According to PBE+D3(BJ), hexagonal TaMoS2Se2 (P-6m2, hexagonal) (+4.5% [11-20]/[1-100] shear strain) has a N(E) within ~0.2 eV of E_F of 0.451 states/eV per atom, a strain energy per atom of 8.701 meV per atom and a shear stress τ of 3.175 GPa.
At the optB88-vdW level, PbCrO3 (Pm-3m) (remark: not the ground state) shows a N(E) within ~0.2 eV of E_F of 0.604 states/eV per atom, a spin polarization near the Fermi level of 99.92 % and a largest local magnetic moment (spin contribution) of 1.963 Bohr magnetons. Experiment gives it an ordered moment of 1.9 μB (perovskite, for Cr, neutron diffraction).
At the PET-OMat-S (machine-learned potential) level, tetragonal AgIn2Sr (P4/mmm, tetragonal) shows a bulk modulus B_0 of 38 GPa.
At the PBE level, 33R-SiC (R3m, rhombohedral) shows a mean atomic volume of 10.5 A^3/atom. When SiC (P3m1) is measured, the volume is 10.34 Å³/atom (diffraction).
At the HSE03 level, trigonal Ge2V2Te5 (P-3m1, trigonal) shows a net spin moment of 0.45 μB/atom.
At the PBEsol level, α-PbO2-type SnO2 (Pbcn) (remark: doubtful) shows an average high-frequency dielectric constant of 4.802 and a long-wavelength refractive index n_∞ averaged over polarisation directions of 2.191. When SnO2 (P42/mnm) is measured, the refractive index is 2.1. When SnO2 (rutile, P42/mnm) is measured, the electronic permittivity is 4 (directional average).
According to HSE06@PBE, trigonal SiH (P-3m1, trigonal) has a calculated bandgap of 2.70 eV.
According to PBE, trigonal Hf3CN2 (P-3m1, trigonal) (uniaxially strained by -2% along [0001]) has a N(E) within ~0.2 eV of E_F of 0.258 states/eV per atom.
According to rev-vdW-DF2, trigonal Se (P3221, trigonal) has an elastic stiffness constant C33 of 89.71 GPa, an elastic stiffness constant C44 of 30.75 GPa and a ν (Hill average) of 0.232. Experimentally, it has a C33 of 74.1 GPa, a C44 of 14.9 GPa (hexagonal, single crystal, 300 K) and a Poisson's ratio of 0.27 (trigonal, isotropic value calculated from elastic data).
According to PET-OMAD-S (machine-learned potential), monoclinic SnPb7Pt2 (Cm, monoclinic) (-0.5% isotropic strain within the (001) plane) has a strain energy per atom of 0.290 meV per atom and an average in-plane normal stress (+ tensile, − compressive) of -0.362 GPa.
According to PET-OMAD-S (machine-learned potential), TiMo (Cmmm) has a mean atomic volume of 15.4 A^3/atom.
According to PBE, Sr2In2AlPb (P3m1) has a unit cell dimension a of 4.976 Å, a crystal density of 5.744 g/cm^3, a mean nearest-neighbour distance of 3.102 Å, a shortest Pb nearest-neighbour distance of 3.055 Å and a d_max from Pb to its first coordination shell of 3.419 Å.